Simulation summary

| crystal | symmetry | system | functional | remark | result | experimental value |
|---|---|---|---|---|---|---|
| SnHfSe2Te2 | - | free-standing 2D crystal | PBEsol | doubtful | density of states N(E) averaged over approximately E_F ± 0.2 eV 0.204 states/eV per atom | - |
| trigonal Ge11Sn | P3m1, #156 | - | MACE-MPA-0 (machine-learned potential) | - | K_0 69 GPa | - |
| half-Heusler BiPtY | - | +2% uniaxial strain along [111], other dimensions held | PET-MAD-S 1.6+D3(BJ) (machine-learned potential) | without LO-TO splitting | highest phonon wavenumber at q = 0 (without LO–TO splitting) 156 cm-1 | - |
| 3C-Ag | - | - | r2SCAN | - | mean atomic volume 17.4 A^3/atom | volume 16.87 Å³/atom (diffraction) |